When Ga2Ta (P4/mmm, no. 123) is calculated with TPSS, the formation energy per atom is -0.01 eV atom⁻¹. When SnTiTe6 (Pm, no. 6) is calculated with rev-vdW-DF2, the mean density of states in a window of roughly ±0.2 eV centred on E_F is 0.572 states/eV per atom. When ordered PtSi0.75Ge0.25 (R3m, no. 160) is calculated with r²SCAN, the volume per atom is 15.2 Å³ per atom. We ran PBEsol on M'-YTaO4 (P2/c) (-1.5% biaxial strain in the (010) plane) and found that its calculated min. direct gap is 4.421 eV. Experiment gives unstrained YTaO4 (C2/c) a band gap of 5.0 eV (transmittance). When GaPt2Sc3 (P4/mmm, no. 123) is calculated with r²SCAN, the volumetric mass density is 9.150 g/cm3, the average nearest-neighbor distance ⟨d_NN⟩ is 2.842 Å, the lattice constant a is 3.361 Å, the c-axis lattice parameter is 9.555 Å and the average distance from the Ga site to its 14 nearest neighbors is 3.067 Å. We ran PET-OMAD-S (machine-learned potential) on Al2GaPAs2 (Imm2, no. 44) (remark: without LO-TO splitting) and found that its ω_max(Γ) is 417 1/cm. We ran HSE06 on Zr2HfS3Se3 (P3m1, no. 156) (on the lattice of TiZr2S3Se3) and found that its calculated electronic band gap is 1.05 eV. We ran GFN1-xTB (tight binding) on 1T-TiS2 (P-3m1) (+2.25% shear strain between [11-20] and [1-100]) (remark: without LO-TO splitting) and found that its ω_max(Γ) is 312 1/cm. We ran SCAN+rVV10 on Rb2AuI (Fm-3m) (remark: doubtful) and found that its m_e* is 0.50 m_e. When Cu5SbTe2 (I4/mmm, no. 139) is calculated with rVV10, the lowest zone-centre optic mode frequency (negative when imaginary) is 42.79 1/cm. We ran PBEsol on Au5Al (P4/mmm) and found that its calculated electronic band gap is 0.00 eV. When ordered BaTe0.6S0.2Se0.2 (Cm, no. 8) (+5.4% shear strain between [001] and [010]) is calculated with PET-OMAD-S (machine-learned potential) (remark: without LO-TO splitting), the ω_max(Γ) is 184 1/cm. When ordered ZnS0.4Se0.2Te0.4 (Cm, no. 8) (+1% biaxial strain in the (001) plane) is calculated with LDA, the calculated electronic band gap is 0.93 eV. When ordered Si0.3Ge0.7 (R3m, no. 160) is calculated with PET-OMat-S (machine-learned potential), the lowest zone-centre optic mode frequency (negative when imaginary) is 47.89 1/cm. We ran HSE06 on OsMn2Si (F-43m, no. 216) (remark: not the ground state) and found that its volume per atom is 13.7 Å³ per atom. When RbAuICl (R3m) is calculated with WC, the formation energy per atom is -0.95 eV atom⁻¹. When ordered ScTa0.5Nb0.5Se4 (C2, no. 5) is calculated with PBEsol, the mean density of states in a window of roughly ±0.4 eV centred on E_F is 0.188 states/eV per atom, the Hill shear modulus is 30.80 GPa, the VRH Young's modulus is 80.82 GPa, the Poisson's ratio (Hill) is 0.312, the polycrystalline longitudinal sound velocity is 4.261 km/s and the v_t (polycrystal) is 2.227 km/s. We ran PBEsol on ordered NaBa0.5Sr0.5Sb (P-4m2, no. 115) and found that its volume per atom is 38.0 Å³ per atom. When Sr9Te2Se (C2/m, no. 12) is calculated with AM05 (remark: doubtful: it includes the strain energy of another functional's geometry), the formation energy per atom is -0.79 eV atom⁻¹. We ran HSE06 on Ba2CaB2Se4S2 (P-1) and found that its volume per atom is 26.6 Å³ per atom. We ran PET-OMat-S+D3(BJ) (machine-learned potential) on zincite (ZnO) (+3% shear strain between [0001] and [11-20]) and found that its E_strained − E_unstrained is 1.380 meV per atom and its shear component of the stress tensor is 1.159 GPa. When BaBO3 (P1) is calculated with SCAN+rVV10, the volume per atom is 15.2 Å³ per atom. We ran optB88-vdW on GaPdRhMg (F-43m, no. 216) and found that its mean density of states in a window of roughly ±0.2 eV centred on E_F is 0.466 states/eV per atom and its ⟨v_F⟩ is 5.049 10⁵ m/s. We ran r²SCAN on ordered AlSnSe1.5S0.5 (Fmm2, no. 42) and found that its maximum first-shell Se–neighbour separation r_max is 2.425 Å.